Simulation summary

At the DFT (LDA) level, tetragonal CaLiGa3 (I-4m2) (under uniaxial strain of -3% in the [100] direction) shows a volume per atom of 18 Å^3/atom. According to DFT-PBEsol, rhombohedral Mg2AlTaO6 (R3) has a volume per atom of 10 Å^3/atom. At the r2SCAN+rVV10 level, Li2MoTe4 (I-42m) (at 2 GPa) shows a volume per atom of 29 Å^3/atom. At the MS1 level, hexagonal Pt2Si3 (P63/mmc) (biaxial ε∥ = +2%, (10-10) plane) shows a volume per atom of 16 Å^3/atom. At the SevenNet-l3i5 (machine-learned potential) level, orthorhombic Ba2ZnBi2 (Ibam) shows a volume per atom of 39 Å^3/atom. When Ba2ZnBi2 (Ibam) is measured, the volume is 36.96 Å³/atom (200 K, diffraction). According to MACE-MPA-0+D3(BJ) (machine-learned potential), CdBi2S4 (R-3m) (-1.5% uniaxial strain along [1-100]) has a volume per atom of 24 Å^3/atom. At the DFT-r2SCAN level, trigonal AgAuCu3In (P-3m1) (P-3m1 atomic arrangement with 100% mixed pairs) shows a volume per atom of 15 Å^3/atom. According to r2SCAN+D3(BJ), triclinic C18H10S4 (P-1) (external pressure of 2 GPa) has a volume per atom of 11 Å^3/atom. According to vdW-DF, MnPtCu2 (P4/mmm) (at 2.5 GPa) has a volume per atom of 14 Å^3/atom. At the MS2 level, L12 Ni3Si (biaxial ε∥ = -2%, (110) plane) shows a volume per atom of 10 Å^3/atom. At the SOGGA level, VCo3 (Pm-3m) (+3% biaxial strain in the (111) plane) shows a volume per atom of 11 Å^3/atom. In the lab, unstrained VCo3 (P6/mmm) shows a volume of 11.21 Å³/atom (diffraction). At the r2SCAN+SOC level, tetragonal Ba2Ga3Al4Ge (P-4m2) (biaxial ε∥ = +1.5%, (001) plane) shows a volume per atom of 23 Å^3/atom. According to PET-MAD-S 1.6 (machine-learned potential), rhombohedral ordered W0.5Mo0.5O3 (R3m) (biaxial ε∥ = -1%, (0001) plane) has a volume per atom of 14 Å^3/atom. At the DFT-PBEsol level, triclinic MnBiAsO5 (P-1) shows a volume per atom of 14 Å^3/atom. According to DFT-PBEsol, tetragonal Sr5Ag (P4/mmm) (biaxial ε∥ = +1%, (100) plane) has a volume per atom of 44 Å^3/atom. According to DFT-r2SCAN, Ti2NbCo6Ni3 (R3m) has a volume per atom of 11 Å^3/atom. At the DFT-r2SCAN level, tetragonal Ag8Al (I4/mmm) shows a volume per atom of 17 Å^3/atom. At the optPBE-vdW level, CaRhIn2 (Cmcm) shows a volume per atom of 23 Å^3/atom. At the AM05 level, tetragonal AuCd2AlTe4 (I-42m) shows a volume per atom of 32 Å^3/atom. At the DFT-r2SCAN level, orthorhombic HfTaNbWSi2 (Amm2) shows a volume per atom of 16 Å^3/atom. According to DFT-r2SCAN, Sc2FeRu3C2P2 (Cm) has a volume per atom of 13 Å^3/atom. At the OFR2 level, trigonal TiAgAl3 (P3m1) (external pressure of 15 GPa) shows a volume per atom of 16 Å^3/atom. According to PET-MAD-S 1.6 (machine-learned potential), rhombohedral ordered CoGa0.75Al0.25 (R-3m) (external pressure of 6 GPa) has a volume per atom of 11 Å^3/atom. At the DFT-PBEsol level, Mg4In3Ge (P4/mmm) shows a volume per atom of 21 Å^3/atom. According to PET-MAD-S 1.6 (machine-learned potential), trigonal Zn3HfRh8 (P3m1) has a volume per atom of 15 Å^3/atom. According to DFT-PBEsol, orthorhombic Pd5Zn3 (Cmmm) (biaxial ε∥ = +1.5%, (010) plane) has a volume per atom of 14 Å^3/atom. At the PET-OMAD-S+D3(BJ) (machine-learned potential) level, Rb2SbSeCl5 (I4mm) shows a volume per atom of 27 Å^3/atom. At the HSE06+D3 level, monoclinic C18H8N4O2 (C2/m) (external pressure of 4 GPa) shows a volume per atom of 8 Å^3/atom. In experiments on C18H8N4O2 (C2/m) at ambient pressure, the volume is 10.04 Å³/atom (296 K, diffraction). At the DFT-r2SCAN level, orthorhombic SrNbNO2 (Ima2) (external pressure of 10 GPa) shows a volume per atom of 13 Å^3/atom. According to DFT-r2SCAN, monoclinic Ba2Zn2Sn (C2/c) has a volume per atom of 31 Å^3/atom. At the MACE-MPA-0 (machine-learned potential) level, monoclinic Ba2YZrO6 (C2/m) (external pressure of 20 GPa) shows a volume per atom of 14 Å^3/atom. According to DFT-HSE06, Y2TaNbSn2 (P-4m2) has a volume per atom of 24 Å^3/atom.